Simulation summary

| compound | symmetry | case | functional | remark | result | experimental value |
|---|---|---|---|---|---|---|
| SnZrSr₂O₆ | I4/m, #87 | - | LAK | doubtful: it includes the strain energy of another functional's geometry | enthalpy of formation -3.13 eV per atom | - |
| PbRuTi | P6̄2m, #189 | external pressure of 2 GPa | LAK | - | calculated bandgap 0.00 eV | - |
| platinum dialuminide (PtAl₂) | I4/mmm, #139 | (001) plane strained biaxially by -2% | PW91 | - | electronic density of states near the Fermi level (within about 0.2 eV) 0.226 states/eV per atom; avg. Fermi velocity vF 9.910 10⁵ m/s; energy difference ΔE with respect to the unstrained lattice 11.34 meV atom⁻¹; average in-plane normal stress (+ tensile, − compressive) -5.957 GPa | - |
| Al3GaN4 | P3m1 | - | LDA | - | calculated minimum direct energy gap 3.196 eV | Al0.75Ga0.25N (alloy, wurtzite, P63mc): band gap = 5.25 eV (film, 300 K, deep-UV photoluminescence) |
| ordered ZnSe₀.₇₅Te₀.₂₅ | Cm, #8 | under uniaxial strain of +2% in the [010] direction | LDA | - | calculated minimum direct energy gap 0.899 eV | - |
| lithium bismuthide (Li₃Bi) | P6₃/mmc, #194 | under uniaxial strain of +1.6% in the [112̄0] direction | LDA | - | atomic volume 20.0 Å³/atom | - |
| GeSiS4 | I-4 | +1% biaxial strain in the (001) plane | GGA-PBEsol | - | strain along the (001) plane normal -1.104 % | - |
| AuPdTi₂ | Pmm2, #25 | uniaxially strained by +1.5% along [001], zero transverse strain | GGA-PBEsol | - | electronic density of states near the Fermi level (within about 0.2 eV) 1.131 states/eV per atom; avg. Fermi velocity vF 2.627 10⁵ m/s; energy difference ΔE with respect to the unstrained lattice 2.936 meV atom⁻¹; uniaxial stress (tension positive) 3.948 GPa | - |
| Ti₂ZrHfO₈ | C222, #21 | (100) plane strained biaxially by -2% | GGA-PBE | - | atomic volume 12.8 Å³/atom | - |
| Al₄ZnMgO₈ | F4̄3m, #216 | (001) plane strained biaxially by +2.4% | rigid-ion Morse (force field) | - | energy difference ΔE with respect to the unstrained lattice 6.729 meV atom⁻¹; average in-plane normal stress (+ tensile, − compressive) 4.665 GPa | - |
| Bi₂LaLi₃ | P3̄m1, #164 | (0001) plane strained biaxially by -2% | RPBE | - | lowest Γ-point phonon frequency excluding acoustic modes (imaginary reported as negative) 60.18 cm⁻¹ | - |
| SiSn | P3m1 | -0.5% biaxial strain in the (0001) plane | GGA-PBE | doubtful: the gap is so narrow that the bands may be inverted | hole effective mass (harmonic mean over directions) 0.075 m0 | - |
| Au3TaS2Te2 | Cmm2 | -0.8% biaxial strain in the (010) plane | GGA-PBE | - | hole effective mass (harmonic mean over directions) 0.369 m0 | - |
| Ga₂Al₂Sr | P3̄m1, #164 | - | GGA-PBE | - | electronic density of states near the Fermi level (within about 0.2 eV) 0.414 states/eV per atom; direction-averaged ωp 4.588 eV; intraband plasma energy for polarisation parallel to the basal plane 5.061 eV; bulk resistivity × MFP, directional mean 17.03 10⁻¹⁶ Ω m²; bulk resistivity × MFP, basal plane 14.06 10⁻¹⁶ Ω m² | - |
| Bi₃Se₄ | R3̄m, #166 | under uniaxial strain of -0.8% in the [11̄00] direction | GFN1-xTB (tight binding) | - | energy difference ΔE with respect to the unstrained lattice -0.653 meV atom⁻¹; uniaxial stress (tension positive) 0.604 GPa | - |
| LaTeCl | P4/nmm | - | GGA-PBEsol | - | CBM effective mass 0.40 m0 | - |
| ZnHg₂MgO₄ | Pmmm, #47 | external pressure of 4 GPa | r²SCAN | - | longest Mg–neighbour distance in the first coordination sphere 2.291 angstrom; volume strain εV -2.476 % | - |
| CuAl | Pm-3m | - | LDA | doubtful: the cell is unstable against strain in DFT | elastic stiffness c11 126.3 GPa; elastic stiffness c12 151.4 GPa; elastic stiffness c44 65.81 GPa | - |
| ZnCu₂Ni | P4/mmm, #123 | external pressure of 4.5 GPa | GGA-PBEsol | - | electronic density of states near the Fermi level (within about 0.2 eV) 0.273 states/eV per atom; avg. Fermi velocity vF 6.452 10⁵ m/s; direction-averaged ωp 5.980 eV; intraband plasma energy for polarisation parallel to the basal plane 6.597 eV; unscreened plasma frequency along c 4.501 eV; bulk resistivity × MFP, directional mean 11.07 10⁻¹⁶ Ω m² | - |
| ZrHfCo₄Si₄ | Cmmm, #65 | external pressure of 2.5 GPa | GGA-PBE | - | electronic density of states near the Fermi level (within about 0.2 eV) 0.522 states/eV per atom | - |
| Ag₄GeCS₆ | Cm, #8 | - | HSE06@PBE | - | calculated bandgap 1.54 eV | - |
| ordered ZnSe₀.₄Te₀.₆ | R3m, #160 | (101̄0) plane strained biaxially by +2% | Stillinger-Weber (force field) | - | energy difference ΔE with respect to the unstrained lattice 6.843 meV atom⁻¹; average in-plane normal stress (+ tensile, − compressive) 2.049 GPa | - |
| VBiPb₂O₆ | Amm2, #38 | - | SevenNet-0 (machine-learned potential) | - | lowest Γ-point phonon frequency excluding acoustic modes (imaginary reported as negative) 40.93 cm⁻¹ | - |
| AlCuC₂O₆ | R3̄, #148 | (0001) plane strained biaxially by +1.5% | r²SCAN | - | atomic volume 9.2 Å³/atom | - |
| BaCdC2O6 | R-3m | - | MACE-MPA-0 (machine-learned potential) | - | enthalpy of formation -1.94 eV per atom | - |
| ordered Sc₀.₅Al₀.₅N | P3m1, #156 | under uniaxial strain of -0.75% in the [0001] direction | SevenNet-l3i5+D3(BJ) (machine-learned potential) | - | atomic volume 12.3 Å³/atom | - |
| copper(I) fluoride (CuF) | I4/mmm, #139 | - | r²SCAN | - | magnetization M 0.04 μ_B/atom | - |
| In5Ga3Se5S3 | Pm | - | HSE06@PBE | - | calculated bandgap 1.38 eV | - |
| Al₄Tb | Imma, #74 | -3% biaxial (001) strain at constant perpendicular cell length | GGA-PBEsol | - | electronic density of states near the Fermi level (within about 0.2 eV) 1.547 states/eV per atom; spin polarization near EF -85.01 %; maximum atom-resolved spin moment 5.911 Bohr magnetons; energy difference ΔE with respect to the unstrained lattice 19.20 meV atom⁻¹; average in-plane normal stress (+ tensile, − compressive) -6.082 GPa | - |
| ordered Ge₀.₈Sn₀.₂ | I4̄m2, #119 | - | PET-MAD-S 1.6 (machine-learned potential) | - | arithmetic mean of the Voigt and Reuss shear moduli 31.35 GPa; VRH-averaged elastic modulus E 79.05 GPa; elastic stiffness c11 99.97 GPa; elastic stiffness c12 26.71 GPa; elastic stiffness c13 38.81 GPa; elastic stiffness c33 86.62 GPa | - |
| Ti₂W | I4/mmm, #139 | (001) plane strained biaxially by +0.75% | GGA-PBEsol | - | strain along the (001) plane normal -0.956 % | - |
| I-gold(I) bromide | - | (001) plane strained biaxially by +1.5% | PBE+D3(BJ) | doubtful | lattice parameter c 9.041 angstrom; avg. NN distance rNN 2.452 angstrom; minimum first-shell distance around Au 2.452 angstrom; longest Au–neighbour distance in the first coordination sphere 2.452 angstrom | unstrained AuBr (I41/amd): a = 6.94, c = 9.252 Å (diffraction) |